First-principles data

## Au4SiSe4 in I-42m, temperature: 300
r2SCAN+rVV10 results
lattice thermal conductivity along the most conductive direction at 300 K (BTE, r2SCAN): 1.51 W m⁻¹ K⁻¹
isotropic average of the lattice thermal conductivity tensor at 300 K without isotopic disorder (phonon Boltzmann equation, r2SCAN meta-GGA): 1.27 W m⁻¹ K⁻¹
relative weight of four-phonon processes in the scattering of heat-conducting phonons at 300 K (r2SCAN Boltzmann transport): 24.6 %
phonon mean free path at which the normalized cumulative κ<sub>L</sub> reaches 0.5 (BTE with r2SCAN, T = 300 K): 26.7 nm
lattice thermal conductivity κ<sub>a</sub> at 300 K from r2SCAN BTE calculations: 1.51 W m⁻¹ K⁻¹
κ<sub>lat</sub>,b (300 K, BTE, r2SCAN): 1.51 W m⁻¹ K⁻¹

## Y3C2S in P63/mmc
PBEsol results
formation energy: -0.88 eV per atom

## Ni<sub>4</sub>MnO<sub>5</sub> in R-3m
r2SCAN+U results
cell volume per atom: 9.5 A^3/atom

## Li<sub>2</sub>Ba<sub>6</sub>AgRe<sub>3</sub>N<sub>12</sub> in P2<sub>1</sub>/m, gap: HSE06
r2SCAN with the gap of HSE06, with independent particles results
thickness needed to block 193 nm light to OD 3: 89 nm
optical constant n of the film at a wavelength of 193 nm: 2.25
k (film, λ = 193 nm): 1.17

## Sr2Hf3O8 in C2/m
r2SCAN0 results
formation energy: -3.66 eV per atom

## TaIrSi in Pnma
r2SCAN results
cell volume per atom: 14.7 A^3/atom
expt.: volume 14.64 Å³/atom (diffraction)

## NdSb<sub>2</sub> in Cmce
r2SCAN+rVV10 results
formation energy: -0.97 eV per atom

## CsAlO2 in Fd-3m
r2SCAN results
calculated density: 4.75 g/cm^3
energy above the convex hull of competing phases: -162 meV atom⁻¹
crystal binding energy relative to isolated atoms: 5.26 eV per atom